First-principles data

Ni4Hf3Ge2Si2 [Immm, #71]
functional: GAM
volume per atom: 14.1 A^3/atom

CdMgTe2 [Fdd2, #43]
functional: HSE06
volume per atom: 34.5 A^3/atom

NiSrSe2 [Cmcm, #63]
functional: r²SCAN
volume per atom: 24.5 A^3/atom

K3Cs3TeS2Se3 [R3, #146]
functional: r²SCAN
volume per atom: 40.5 A^3/atom

Cu2Pt7 [P-31m, #162]
functional: HSEsol
volume per atom: 14.2 A^3/atom

SnGeSc4Te8 [C222, #21]
functional: optB88-vdW
volume per atom: 30.8 A^3/atom

Al4Ni5CoTa2 [I4/mmm, #139]
functional: r²SCAN
volume per atom: 12.4 A^3/atom

Bi2Se3 [R-3c]
functional: HSE06
volume per atom: 31.5 A^3/atom
experiment: Bi2Se3 (R-3m): volume 28.38 Å³/atom (diffraction)

MgCsBr3 [P63/mmc, #194]
functional: MS-PBEl
volume per atom: 36.8 A^3/atom

Zr4Mg3 [I4/mmm, #139]
functional: r²SCAN
volume per atom: 23.1 A^3/atom

ZrTiSi2O8 [I-4]
functional: MACE-MPA-0+D3(BJ) (machine-learned potential)
volume per atom: 9.5 A^3/atom

Al3ZnEu [F222, #22]
functional: r²SCAN
volume per atom: 20.3 A^3/atom

Bi3CuO6 [P2/m, #10]
functional: HSE06
volume per atom: 14.6 A^3/atom

Nb2O5 [Pbam]
functional: GGA-PBEsol
volume per atom: 17.2 A^3/atom
experiment: Nb2O5 (C2/c): volume 11.91 Å³/atom (diffraction)

Pb3SnIn2Fe6 [Imm2, #44]
functional: PET-OMat-S (machine-learned potential)
remark: not the ground state
volume per atom: 19.2 A^3/atom

Ge5As [C2/m]
functional: r²SCAN
volume per atom: 19.4 A^3/atom

ZnPd2La2 [C2/m, #12]
functional: r²SCAN
volume per atom: 22.9 A^3/atom

Sn3S4Se2 [R3, #146]
functional: MACE-MPA-0+D3(BJ) (machine-learned potential)
volume per atom: 23.3 A^3/atom

AgRaSF [P4/nmm, #129]
functional: GGA-PBEsol
volume per atom: 21.4 A^3/atom

K2LiAlH6 [Fm-3m]
functional: GGA-PBEsol
volume per atom: 11.5 A^3/atom

SnZn5Ca6 [Immm, #71]
functional: r²SCAN
volume per atom: 25.1 A^3/atom

BaSI [C2/m, #12]
functional: r²SCAN
volume per atom: 37.2 A^3/atom

BaAgZn2 [R3m]
functional: r2SCAN+SOC
volume per atom: 25.6 A^3/atom

Pt2MoSe4STe [P1, #1]
functional: rev-vdW-DF2
volume per atom: 22.5 A^3/atom

Y2La2Ge2O [I4/mmm, #139]
functional: GGA-PBEsol
volume per atom: 23.6 A^3/atom

TiZrSn2S4Se4 [P-1, #2]
functional: r2SCAN+D3(BJ)
volume per atom: 23.7 A^3/atom

Ga3InTe3S [Cm, #8]
functional: rev-vdW-DF2
volume per atom: 29.7 A^3/atom

SC16 GaAs
functional: PET-OMat-S (machine-learned potential)
volume per atom: 21.9 A^3/atom
experiment: GaAs (F-43m): volume 22.59 Å³/atom (diffraction)

Ge5SiC2 [Pm, #6]
functional: GGA-PBEsol
volume per atom: 17.0 A^3/atom

In2GaN3 [Cc, #9]
functional: MACE-MPA-0+D3(BJ) (machine-learned potential)
volume per atom: 14.2 A^3/atom

AgCuPd2Br12 [C2/m, #12]
functional: LDA
volume per atom: 24.6 A^3/atom

PbSnCdBeAs4 [C2, #5]
functional: GGA-PBEsol
volume per atom: 25.5 A^3/atom